Computed values

Compound, Symmetry, Case, Method, Remark, Result, observed
PdCo3Ge2Si2, Pm, -, SevenNet-0 (machine-learned potential), -, volume 13.2 Å³/atom, -
intermetallic NaMg4Sc, F-43m, +2.4% uniaxial strain parallel to [111], SevenNet-0 (machine-learned potential), -, "energy relative to the unstrained cell 1.633 meV/atom; uniaxial stress, positive in tension 0.853 GPa", -
PdP2, C2/c, -, r2SCAN meta-GGA, -, volume 16.8 Å³/atom, -
FeNiO2, Imma, -, DFT (PBE), -, volume 9.8 Å³/atom, -
InAlN2, P3m1, "-4.5% uniaxial strain along [0001], other dimensions held", DFT (PBEsol), doubtful, mean electronic relative permittivity 5.936, -
LaY2TiO6 (lanthanum yttrium titanium oxide), P3m1, -, DFT (PBEsol), -, energy of formation -3.30 eV/atom, -
monoclinic HfO2, -, -, DFT (PBEsol), -, hole mass (harmonic mean over directions) 2.397 m_e, -
SiSn, Pmma, -3.6% (100) biaxial strain, DFT (PBEsol), -, theoretical band gap 0.00 eV, -
L10 NiPd, P4/mmm, -, LAK, -, density of states within about 0.2 eV of the Fermi level 1.120 states/eV per atom; mean Fermi velocity 3.397 10⁵ m/s; spin polarisation near the Fermi level -78.80 %; largest spin moment on one atom 1.047 μB, -
WMoS3Se, P3m1, -, GFN1-xTB (tight binding), doubtful: it relaxed to a cell whose proportions differ from the given one's by over 8%, volume 17.7 Å³/atom, -
HfZr3O8, Amm2, -, DFT (PBE), -, mean electron mass 0.84 m_e, -
Al2PAs, R3m, -, r2SCAN meta-GGA, -, hole mass (harmonic mean over directions) 0.307 m_e, -
AsNbO4, P-1, -, TPSS, doubtful: it includes the strain energy of another functional's geometry, energy of formation -1.92 eV/atom, -
Ga7P6As, Cm, -, GFN1-xTB (tight binding), -, elastic Debye temperature 358.5 K, -
YScSi2O7, C2, +3.6% (001) biaxial strain, DFT (PBEsol), -, "energy relative to the unstrained cell 20.64 meV/atom; mean in-plane stress, positive in tension 7.426 GPa", -
Sn3GeO8, Cmmm, -, DFT (PBEsol), -, hole mass (harmonic mean over directions) 1.419 m_e, -
V4SeTe7, P3m1, -, rev-vdW-DF2, -, energy of formation -0.34 eV/atom, -
cubic LuH2, -, +0.75% (110) biaxial strain, PET-OMAD-S (machine-learned potential), -, volume 10.3 Å³/atom, unstrained LuH2 (Fm-3m): volume = 10.62 Å³/atom (diffraction)
BaSrZr2O6 (barium strontium zirconium oxide), Fm-3m, -0.8% (111) biaxial strain, HSE06@PBE, -, theoretical smallest direct gap 5.111 eV, -
HfCu3O4 (hafnium copper oxide), P2/m, under an applied pressure of 1.5 GPa, DFT (PBEsol), -, net moment 0.12 μB/atom, -
Li3Te4NbO12, P1, -, DFT (PBE), -, energy of formation -1.58 eV/atom, -
Hf3TiS8 (hafnium titanium sulfide), P-3m1, -, r2SCAN+rVV10, -, hole mass (harmonic mean over directions) 0.860 m_e, -
PtNi3Ge4 (platinum nickel germanide), R3, -, PET-OMat-S (machine-learned potential), without LO-TO splitting, top optical phonon 210 cm-1, -
Pt4GeSi, C2/m, at 6 GPa, DFT (PBE), -, theoretical band gap 0.00 eV, -